DFT results

KC2N2I [C2/m, No. 12] by r²SCAN → volume per atom 25.2 Å³/atom
CdCl2 [R-3m, No. 166] by HSE06+D3 → volume per atom 24.4 Å³/atom [expt.: volume = 24.94 Å³/atom (diffraction)]
K4Nb3SbO12 [Cm] by r²SCAN → volume per atom 12.7 Å³/atom
TiCu2Si2 [I4/mmm] by r2SCAN+rVV10 → volume per atom 13.3 Å³/atom
BaCu8As4 [I4/m] by r2SCAN+rVV10 → volume per atom 16.2 Å³/atom [expt.: volume = 16.69 Å³/atom (diffraction)]
Li2ZnGa [F-43m, No. 216] by r2SCAN+rVV10 → volume per atom 14.1 Å³/atom
MgHgZn [P6_3/mmc, No. 194] by r²SCAN → volume per atom 18.9 Å³/atom
LaBr [P6_3/mmc, No. 194] by r2SCAN+rVV10 → volume per atom 28.0 Å³/atom
SrCaBe4Si4 [P4/mmm] by r²SCAN → volume per atom 15.7 Å³/atom
Cs4PtAu3 [P2/m] by r2SCAN+rVV10 → volume per atom 37.5 Å³/atom
PSeBr [P21/c] by r2SCAN+D4 → volume per atom 28.5 Å³/atom
Na5CaGeSb [P-6m2, No. 187] by r²SCAN → volume per atom 28.4 Å³/atom
K4ZnO2S [Cmmm, No. 65] by r²SCAN → volume per atom 23.5 Å³/atom
ScPoBr [Pmmn, No. 59] by r2SCAN+D4 → volume per atom 32.1 Å³/atom
Na2AlBS4 [P2/c] by r2SCAN+rVV10 → volume per atom 19.0 Å³/atom
Lu3ScPb2Te2 [P3m1, No. 156] by r²SCAN → volume per atom 28.4 Å³/atom
Rb4BrF3 [R-3m, No. 166] by r²SCAN → volume per atom 26.2 Å³/atom
InTaS2 [P63/mmc] by vdW-DF-cx → volume per atom 20.5 Å³/atom
AlGe2Se [P-3m1] by optB86b-vdW → volume per atom 24.2 Å³/atom
LaRuN2 [P4/mmm] by r²SCAN → volume per atom 14.1 Å³/atom
NaCl-type DyAs by r²SCAN → volume per atom 24.4 Å³/atom [expt.: volume = 24.14 Å³/atom (diffraction)]
TeO2 [P2_1/c, No. 14] by HSE06 → volume per atom 16.8 Å³/atom [expt.: TeO2 (P41212): volume = 14.70 Å³/atom (diffraction)]
KIO3 [Pna2_1, No. 33] by r²SCAN → volume per atom 17.8 Å³/atom [expt.: KIO3 (P1): volume = 17.78 Å³/atom (diffraction)]
BiBr3 [P6_3/m, No. 176] by HSE06+D3 → volume per atom 29.7 Å³/atom [expt.: BiBr3 (C2/m): volume = 36.37 Å³/atom (diffraction)]
CsScH3 [P6_3/mmc, No. 194] by r2SCAN+rVV10 → volume per atom 20.6 Å³/atom
InNbWO6 [Imma, No. 74] by r²SCAN → volume per atom 15.6 Å³/atom
KCa2YO4 [Cm, No. 8] by r2SCAN+rVV10 → volume per atom 14.6 Å³/atom
HfMnAs [Pnma, No. 62] by r²SCAN → volume per atom 15.9 Å³/atom
Lu4ReTe2 [I4/mcm, No. 140] by r2SCAN+rVV10 → volume per atom 26.9 Å³/atom
AcMgSnH [P4/nmm, No. 129] by r2SCAN+rVV10 → volume per atom 22.7 Å³/atom
rorisite (CaClF) [P4/nmm] by r²SCAN → volume per atom 17.1 Å³/atom [expt.: volume = 17.23 Å³/atom (diffraction)]
Na4Ga7N6 [P3m1, No. 156] by r²SCAN → volume per atom 15.8 Å³/atom